Simulation summary

Crystal & Space group & Case & experimental value & Method & Remark & Result \\
\hline
AlN & - & two-dimensional structure & - & HSE06 & - & calculated smallest direct gap 4.824 eV \\
monoclinic MgCdSn$_2$O$_6$ & No. 8 & -2% uniaxial strain parallel to [100] & - & PBE & - & volume 14 Å³/atom \\
Nb2AsP & Cm & +1% uniaxial strain along [001] & - & PBEsol & - & density of states within about 0.4 eV of the Fermi level 0.270 states/eV per atom; energy relative to the unstrained cell 1.072 meV/atom; uniaxial stress, positive in tension 2.177 GPa \\
monoclinic Mg$_3$Zn$_5$Se$_8$ & No. 6 & - & - & LAK & doubtful: it includes the strain energy of another functional's geometry & energy of formation -1.1 eV/atom \\
orthorhombic TaTi$_3$Si$_4$ & No. 47 & - & - & LAK & - & density of states within about 0.2 eV of the Fermi level 0.528 states/eV per atom \\
cubic NiCu$_2$ & No. 225 & - & - & RPBE & - & volume 14 Å³/atom \\
triclinic H$_2$TeO$_3$ & No. 1 & at 5 gigapascals & - & PBEsol+D3 & - & hole mass (harmonic mean over directions) 1.853 m_e \\
Zn2NCl & P-4m2 & - & - & MACE-MPA-0 (machine-learned potential) & - & volume 18 Å³/atom \\
CuAl2-type Zr$_2$Fe & - & - & volume 19.01 Å³/atom (diffraction) & PBEsol & - & volume 18 Å³/atom \\
trigonal GeTa$_2$C$_2$Sn & No. 156 & - & - & PBE & - & density of states within about 0.2 eV of the Fermi level 0.521 states/eV per atom \\
demicheleite-(Cl) (BiSCl) & - & -1.5% uniaxial strain parallel to [010] & BiSCl (Pnma): a = 7.7, b = 4, c = 9.87 Å (diffraction, on the paper's own axes); unstrained BiSCl (Pnma): density 6.04 g/cm³ (298 K, X-ray) & PBE+D3(BJ) & - & lattice constant a 7.793 Å; lattice constant b 3.927 Å; lattice constant c 9.829 Å; density 6.105 g/cm³; mean distance to the nearest neighbour 2.733 Å; shortest distance from Bi to its first shell of neighbours 2.639 Å \\
WMoSe$_4$ & - & two-dimensional structure, uniaxial Δa/a$_0$ = +0.8%, with a the shortest lattice vector & - & Stillinger-Weber (force field) & - & lowest optical phonon at the zone centre (negative if imaginary) 121.8 cm⁻¹ \\
tetragonal Hf$_3$ZrO$_8$ & No. 111 & - & - & GLLB-SC & - & mean electron mass 1.17 m_e \\
monoclinic HfZrS$_2$Se$_2$ & No. 6 & +1.6% uniaxial strain parallel to [010] & - & PBE+D3(BJ) & - & lowest optical phonon at the zone centre (negative if imaginary) 64.76 cm⁻¹ \\
rhombohedral TlBiSe$_2$ & No. 166 & -1.2% biaxial strain parallel to (0001) & unstrained TlBiSe2 (R-3m): a = 4.25, c = 22.3 Å (x-ray diffraction) & PBEsol & - & lattice constant a 4.190 Å; lattice constant c 22.48 Å; density 8.327 g/cm³; mean distance to the nearest neighbour 3.002 Å; shortest distance from Tl to its first shell of neighbours 3.188 Å; longest distance from Tl to its first shell of neighbours 3.188 Å \\
orthorhombic In$_2$TeS & No. 69 & -0.8% uniaxial strain parallel to [001] & - & PBE0 & - & calculated smallest direct gap 0.857 eV \\
CoCu7In4 & P-3m1 & - & - & AM05 & - & density of states within about 0.4 eV of the Fermi level 0.389 states/eV per atom \\
hexagonal YAgSn & No. 189 & - & - & PET-OMAD-S (machine-learned potential) & - & elastic constant C44 54.52 GPa; Poisson's ratio (Hill average) 0.276; longitudinal speed of sound in a polycrystal 4.097 km/s; transverse speed of sound in a polycrystal 2.277 km/s; elastic Debye temperature 266.8 K \\
rhombohedral Co$_2$ZrTiO$_6$ & No. 146 & - & - & rigid-ion Morse (force field) & - & shear modulus (Hill average) 63.14 GPa; Young's modulus (Hill average) 165.6 GPa; elastic constant C11 295.9 GPa; elastic constant C12 119.8 GPa; elastic constant C13 74.71 GPa; elastic constant C33 214.9 GPa \\
hexagonal TiHfSi & No. 194 & -1.2% biaxial strain parallel to (0001) & - & PET-OMAD-S (machine-learned potential) & - & lowest optical phonon at the zone centre (negative if imaginary) 89.30 cm⁻¹ \\
Ba3B2As4 & P212121 & at 4 GPa & - & PBEsol & - & calculated band gap 0.8 eV \\
monoclinic In$_3$Al$_2$BAs$_6$ & No. 8 & - & - & SevenNet-0 (machine-learned potential) & - & lowest optical phonon at the zone centre (negative if imaginary) 36.09 cm⁻¹ \\
InScN2 & P3m1 & - & - & PBE & - & energy of formation -0.8 eV/atom \\
CuGa5Se8 & F-43m & on the lattice of CuAl5Se8 & - & r2SCAN & - & lowest optical phonon at the zone centre (negative if imaginary) 47.75 cm⁻¹ \\